{"formula": "Zr₄CN₃", "sg": "Cmmm", "case": "+2% uniaxial strain along [001]", "xc": "PET-OMAD-S (machine-learned potential)", "volume [Å³/atom]": 12}
{"formula": "PtZnO2", "sg": "P4/nmm", "case": "-2.25% biaxial strain in the (001) plane", "xc": "rev-vdW-DF2", "remark": "doubtful", "hole mass (harmonic mean over directions) [m_e]": 0.376, "energy relative to the unstrained cell [meV/atom]": 21.13}
{"formula": "calcite-type ferric borate", "sg": "R-3c", "case": "+1.6% uniaxial strain along [0001], other dimensions held", "xc": "DFT (PBEsol)", "remark": "not the ground state", "density of states within about 0.2 eV of the Fermi level [states/eV per atom]": 0.697, "spin polarisation near the Fermi level [%]": -40.75, "largest spin moment on one atom [μB]": 3.917, "energy relative to the unstrained cell [meV/atom]": 0.904, "uniaxial stress, positive in tension [GPa]": 3.029, "experiment": "unstrained FeBO3 (R-3c): ordered moment 4.7 μB (for Fe, 77 K)"}
{"formula": "PdCo5", "sg": "P-6m2", "xc": "SevenNet-l3i5 (machine-learned potential)", "remark": "without LO-TO splitting", "highest zone-center phonon frequency [cm-1]": 309}
{"formula": "HoFe₄Al₈", "sg": "I4/mmm", "xc": "DFT (PBE)", "formation energy [eV/atom]": -0.4}
{"formula": "Ta₄VN₅", "sg": "P-6m2", "xc": "PET-OMat-S (machine-learned potential)", "formation energy [eV/atom]": -1.2}
{"formula": "β-cobalt", "xc": "r2SCAN meta-GGA", "density of states within about 0.2 eV of the Fermi level [states/eV per atom]": 0.649, "mean Fermi velocity [10⁵ m/s]": 5.397, "spin polarisation near the Fermi level [%]": -60.70, "largest spin moment on one atom [μB]": 1.909, "experiment": "Co (cubic close-packed (fcc), nanocrystalline, Fm-3m): ordered moment 1.8 μB (film, 21.6 nm, for Co, 300 K, SQUID magnetometry)"}
{"formula": "ordered Cd₀.₆Zn₀.₄S₀.₆Se₀.₄", "sg": "R3m", "case": "-3% uniaxial strain along [1-100]", "xc": "PET-OMAD-S (machine-learned potential)", "energy relative to the unstrained cell [meV/atom]": 3.852, "uniaxial stress, positive in tension [GPa]": -1.670}
{"formula": "BaGa₂ZrO₆", "sg": "P4/mmm", "xc": "r2SCAN meta-GGA", "mean electron effective mass [m_e]": 0.68}
{"formula": "GeHfCSn", "sg": "P3m1", "xc": "MACE-MPA-0 (machine-learned potential)", "remark": "without LO-TO splitting", "highest zone-center phonon frequency [cm-1]": 534}
{"formula": "zinc silicon nitride", "sg": "R3m", "xc": "B3LYP", "calculated band gap [eV]": 2.6}
{"formula": "tantalum ditelluride", "case": "nanosheet", "xc": "BLYP", "work function [eV]": 4.2}